DFT results

| compound | space group | case | experimental value | theory | remark | result |
|---|---|---|---|---|---|---|
| Cs2La2ZnCdSe6 | Amm2 | - | - | HSE06 | - | calculated smallest direct gap 3.063 eV |
| Rb$_{2}$HgSe | Fm-3m | - | - | PBEsol | - | elastic constant C44 13.30 GPa; Poisson's ratio (Hill average) 0.265; longitudinal speed of sound in a polycrystal 2.379 km/s; transverse speed of sound in a polycrystal 1.345 km/s; elastic Debye temperature 137.8 K |
| CaSc2ZrO6 | R3 | - | - | HSE06 | - | calculated band gap 6.1 eV |
| MgAlInSe4 | Imma | - | - | HSE06 | - | calculated band gap 1.9 eV |
| Ca$_{2}$LaTaO$_{6}$ | R-3 | - | - | SevenNet-l3i5+D3(BJ) (machine-learned potential) | without LO-TO splitting | highest zone-center phonon frequency 743 cm-1 |
| TaNb2Mo5 | I4/mmm | - | - | PBEsol | - | volume 16 Å³/atom |
| Cu2ZnI4 | I-42m | - | - | r2SCAN | - | static dielectric constant 7 |
| bismuth niobate | Pbcn | - | - | PET-OMat-S (machine-learned potential) | - | lowest optical phonon at the zone centre (negative if imaginary) 32.31 cm⁻¹ |
| SrMgZn$_{2}$Si$_{2}$ | P-3m1 | - | - | PET-OMat-S (machine-learned potential) | - | elastic constant C44 18.30 GPa; Poisson's ratio (Hill average) 0.299; longitudinal speed of sound in a polycrystal 4.554 km/s; transverse speed of sound in a polycrystal 2.439 km/s; elastic Debye temperature 296.9 K |
| NbBSe | R-3m | - | - | rVV10 | - | lowest optical phonon at the zone centre (negative if imaginary) 98.08 cm⁻¹ |
| Pt$_{2}$PdGa | Fmmm | - | - | PBEsol | - | transverse speed of sound in a polycrystal 1.968 km/s; elastic Debye temperature 270.2 K |
| CsNaMoCl$_{6}$ | P312 | +1.2% biaxial strain in the (0001) plane | - | LDA | - | density of states within about 0.2 eV of the Fermi level 0.828 states/eV per atom; spin polarisation near the Fermi level 100 %; largest spin moment on one atom 1.819 μB |
| Hf$_{2}$Au$_{2}$CuZnAl$_{2}$ | P-4m2 | - | - | WC | - | density of states within about 0.2 eV of the Fermi level 0.341 states/eV per atom |
| CoGe2I6 | C2/m | - | - | LDA | - | largest spin moment on one atom 2.252 μB |
| CsCl-type YZn | - | at 1 GPa | YZn (Pm-3m) at ambient pressure: a = 3.577 Å | PBEsol | - | lattice constant a 3.502 Å; density 5.964 g/cm³; mean distance to the nearest neighbour 3.033 Å; shortest distance from Zn to its first shell of neighbours 3.033 Å; longest distance from Zn to its first shell of neighbours 3.033 Å; change in volume -1.482 % |
| ordered Mg$_{0.5}$Zn$_{0.5}$O | R3m | +3.6% biaxial strain in the (10-10) plane, other dimensions held | - | MS-B86bl | - | energy relative to the unstrained cell 27.51 meV/atom; mean in-plane stress, positive in tension 8.751 GPa |